DFT results

| Compound | Symmetry | Method | Result | experiment |
|---|---|---|---|---|
| cubic Y2O3 | Ia-3 | r²SCAN | longitudinal elastic wave velocity 6.87 km s⁻¹; transverse sound velocity 3.63 km s⁻¹; T_Debye 490 K | longitudinal speed of sound 6.66 km/s (cubic, polycrystal, 298 K, resonance), transverse speed of sound 3.67 km/s (polycrystal, 99.99% dense, ultrasonic pulse-echo), Debye temperature 460 K (approximate) |
| Mg2Cu | Fddd | r²SCAN | atomic volume 17.8 Å^3/atom | volume 18.22 Å³/atom (diffraction) |